BaO3Te (P2_1/m); DFT-HSE06; computed minimum vertical gap between the valence and conduction bands 3.88 eV; computed band gap including spin-orbit coupling 3.84 eV [measured: smallest direct gap = 3.8 eV (powder, diffuse reflectance), optical gap = 3.8 eV (from a Tauc plot for direct transitions, at an unstated temperature, by diffuse reflectance, on a powder)]
GeS2-II; DFT-HSE06; computed minimum vertical gap between the valence and conduction bands 3.83 eV
FrLaO2 (P6_3/mmc); DFT-HSE06; computed minimum vertical gap between the valence and conduction bands 4.13 eV; theoretical density 7.52 g cm⁻³
AlCOSc (R-3m); DFT-HSE06; computed minimum vertical gap between the valence and conduction bands 2.43 eV
LiMg2N4Tc (Pnma); DFT-HSE06; computed minimum vertical gap between the valence and conduction bands 3.08 eV
La(BF4)F2 (P21); r2SCAN+rVV10; computed minimum vertical gap between the valence and conduction bands 6.59 eV
P3-type CoNaO2; r2SCAN+U; computed minimum vertical gap between the valence and conduction bands 2.85 eV
ClGaTe (P1); DFT-HSE06; computed minimum vertical gap between the valence and conduction bands 3.55 eV
CuScSe2 (P3m1); DFT-HSE06; computed minimum vertical gap between the valence and conduction bands 2.25 eV
Lu2O7Si2 (C2/m); DFT-HSE06; computed minimum vertical gap between the valence and conduction bands 6.54 eV [measured: optical gap = 7.15 eV (10 K, exciton peak in synchrotron VUV luminescence excitation)]
K2NbP2 (Ibam); DFT-HSE06; computed minimum vertical gap between the valence and conduction bands 0.82 eV
Al3Ca2O6 (I-43m); DFT-HSE06; computed minimum vertical gap between the valence and conduction bands 2.00 eV